Calculated properties

- ordered Ba<sub>0.5</sub>Ca<sub>0.5</sub>TiO<sub>3</sub> (P4/mmm), +1.5% biaxial strain in the (110) plane: PBE (remark: doubtful) direction-averaged hole mass m<sub>h</sub> (harmonic mean) 1.263 m_e
- ZrSnO<sub>4</sub> (Cmmm): HSE06 calculated lowest direct bandgap 4.056 eV
- Bi<sub>2</sub>Te<sub>2</sub>Se, nanosheet, +0.8% biaxial strain in its plane: r2SCAN+D3(BJ) ionization energy 5.7 eV
- HfTaNbC<sub>3</sub> (P3m1): WC (remark: doubtful: it includes the strain energy of another functional's geometry) formation energy -0.8 eV/atom
- Lu<sub>4</sub>NiP (P4/mcc): PBE a 6.597 Å, unit-cell edge length c 6.150 Å
- Ti<sub>2</sub>RhCu (P4/mmm): MACE-MPA-0 (machine-learned potential) compression modulus 144 GPa
- TaSiCSn (Pmm2), -1.5% uniaxial strain along [001], other dimensions held: PBE DOS near E<sub>F</sub> (about ±0.2 eV) 0.634 states/eV per atom
- ZnGeN<sub>2</sub> (P3m1): PBE a 3.214 Å, unit-cell edge length c 5.358 Å, mass density 5.751 g/cm^3, mean NN distance 1.893 Å, shortest center-to-vertex distance in the Zn coordination polyhedron 1.987 Å, maximum distance from Zn to its first-shell neighbors 2.116 Å
- ordered SnGe<sub>2</sub>Ta<sub>0.5</sub>Nb<sub>1.5</sub>Sb (I4mm), on the lattice of Bi2TaNb3Ge4Sb2: WC DOS near E<sub>F</sub> (about ±0.4 eV) 0.356 states/eV per atom
- ordered Hf<sub>0.25</sub>Zr<sub>0.75</sub>S<sub>2</sub> (Amm2): PBEsol (remark: doubtful: it includes the strain energy of another functional's geometry) formation energy -1.4 eV/atom
- CsCl-type RbBr (Pm-3m), +1.5% uniaxial strain along [110]: PBE E<sub>strain</sub> 0.343 meV atom⁻¹, σ (uniaxial, tension positive) 0.196 GPa
- VReS4 (P-6m2), at 6 GPa: LDA DOS near E<sub>F</sub> (about ±0.2 eV) 0.618 states/eV per atom
- hcp Au, +1% biaxial strain in the (11-20) plane: optB88-vdW lowest optical phonon frequency at Γ (imaginary shown as negative) 33.66 cm-1
- SmRuSi (P4/nmm): PBEsol DOS near E<sub>F</sub> (about ±0.2 eV) 3.719 states/eV per atom, spin polarisation near the Fermi level 90.84 %, largest atomic spin magnetic moment 5.497 μ_B
- ordered Cd<sub>0.5</sub>Zn<sub>0.5</sub>S<sub>0.5</sub>Se<sub>0.5</sub> (P3m1), on the lattice of HgZnSSe: PBEsol mean NN distance 2.412 Å, ⟨d⟩ from the Cd site to its 4 NNs 2.549 Å
- Ti (P6/mmm): EAM (force field) mean atomic volume 18 Å^3/atom; vs observed: Ti (P63/mmc): volume = 17.66 Å³/atom (diffraction)